First-principles data

hcp Cd (P6_3/mmc, #194) (-1.5% equibiaxial strain in (10-10)) was studied in GGA-PBEsol, where its mean atomic volume equals 20.7 A^3/atom. Measurements on unstrained Cd (P63/mmc) find a volume of 21.59 Å³/atom (diffraction). Within r²SCAN, In4P3As (I-42m) is found to have a mean atomic volume of 26.4 A^3/atom. Sr2Mn2O5 (Pbam) (spins alternating (100) planes) was studied in GGA-PBEsol, where its mean atomic volume equals 12.2 A^3/atom. Measurements on Sr2Mn2O5 (Pbam) find a volume of 12.58 Å³/atom (diffraction). In2Ga2AsPSb2 (Pm, #6) was studied in rSCAN, where its mean atomic volume equals 27.9 A^3/atom. InGaAl2O6 (R3) (+1.5% uniaxial strain along [11-20]) was studied in MACE-MPA-0 (machine-learned potential), where its mean atomic volume equals 10.0 A^3/atom. Within PBE+D3(BJ), face-centered cubic Cu is found to have a mean atomic volume of 11.3 A^3/atom. Experimentally, it has a volume of 11.81 Å³/atom (diffraction). Within GGA-PBEsol, ZnSnN2 (R-3m) is found to have a mean atomic volume of 11.1 A^3/atom. Within GGA-PBE, Lu4Mn13C4 (Cmmm, #65) is found to have a mean atomic volume of 13.6 A^3/atom. LaAgO2 (P-6m2) was studied in GGA-PBEsol, where its mean atomic volume equals 17.7 A^3/atom. La2ScAlO6 (C2/m, #12) was studied in GGA-PBEsol, where its mean atomic volume equals 11.9 A^3/atom. KLaAu4O8 (I-4, #82) (+1% equibiaxial strain in (001)) was studied in SevenNet-0 (machine-learned potential), where its mean atomic volume equals 15.2 A^3/atom. Within GGA-PBEsol, aragonite-type SrCO3 is found to have a mean atomic volume of 12.8 A^3/atom. In experiments on it, the volume is 12.95 Å³/atom (diffraction). PtNiSi2 (P4mm) was studied in GGA-PBEsol, where its mean atomic volume equals 12.9 A^3/atom. ZnSnGe2O4 (Cm, #8) was studied in rev-vdW-DF2, where its mean atomic volume equals 13.8 A^3/atom. Within GGA-PBE, Li5NCl2 (R-3m, #166) (pressurized to 12 GPa) is found to have a mean atomic volume of 11.4 A^3/atom. LaLuO3 (P3m1, #156) (+1.5% equibiaxial strain in (0001)) was studied in r²SCAN+rVV10, where its mean atomic volume equals 14.4 A^3/atom. Within PBE+D3(BJ), ordered InSe0.5S0.5 (P-6m2, #187) is found to have a mean atomic volume of 27.7 A^3/atom. CuSbCl2I2 (P3m1, #156) (pressurized to 1 GPa) was studied in PBE+D3(BJ), where its mean atomic volume equals 26.9 A^3/atom. Sr2MgGe2O7 (P-421m) (+1% uniaxial strain along [001]) was studied in r²SCAN, where its mean atomic volume equals 14.9 A^3/atom. Within DFT-LDA, Bi2Te3 (R-3m) (+1.5% biaxial strain in the (0001) plane) is found to have a mean atomic volume of 33.6 A^3/atom. Measurements on unstrained Bi2Te3 (R-3m) find a volume of 33.95 Å³/atom (diffraction). Within DFT-LDA, ScGe2SbS5 (P3m1) is found to have a mean atomic volume of 20.0 A^3/atom. Within rev-vdW-DF2, In2PCl (P-6m2, #187) (pressurized to 4 GPa) is found to have a mean atomic volume of 28.3 A^3/atom. BaLiAgGeSe4 (I-4, #82) was studied in PET-MAD-S 1.6+D3(BJ) (machine-learned potential), where its mean atomic volume equals 25.7 A^3/atom. Within MACE-MPA-0 (machine-learned potential), La3GaN4 (Pm-3m, #221) is found to have a mean atomic volume of 17.2 A^3/atom.